Calculated properties

Cd2GeSiAs2P2 (space group P1) by G0W0 from r²SCAN (with r²SCAN's spin-orbit coupling added) => calculated direct QP gap (G₀W₀+SOC) 1.54 eV, calculated difference between the direct and fundamental band gaps (G0W0+SOC) 0.00 eV
cubic ordered Cd₀.₇₅Zn₀.₂₅Se (space group P-43m) by HSEsol => enthalpy of formation -0.75 eV/atom
La2BeO4 (space group Pnma), (101) surface by DFT (r2SCAN) => specific surface energy 0.75 J/m²
hexagonal zirconium nitride (ZrN) (space group P6₃/mmc) by DFT (r2SCAN) => V/N 12.1 Å^3/atom [observed: ZrN (Fm-3m): volume = 11.99 Å³/atom (diffraction)]
cubic InP (space group F-43m) by DFT (r2SCAN) => r2SCAN electronic dielectric constant 9.62 [observed: electronic permittivity = 9.61]
tetragonal lithium rhodium oxide (LiRhO₂) (space group I4₁/amd), carriers: holes by HSE06 with spin-orbit coupling where it matters, at 300 K => m*_DOS,h (HSE06) 5.13 m_e
BaS8 (space group C2) by DFT (r2SCAN) => V/N 28.4 Å^3/atom
tetragonal O₂Si (space group I-42d) by DFT (r2SCAN) => crystal density 2.23 g/cm3, signed distance to the hull of all other phases (positive above) 6 meV/atom, cohesive energy of the solid 6.47 eV/atom [observed: O2Si (amorphous, fused quartz fiber): density = 2.2 g/cm³; O2Si (cristobalite): cohesive energy = 1845 kJ/mol]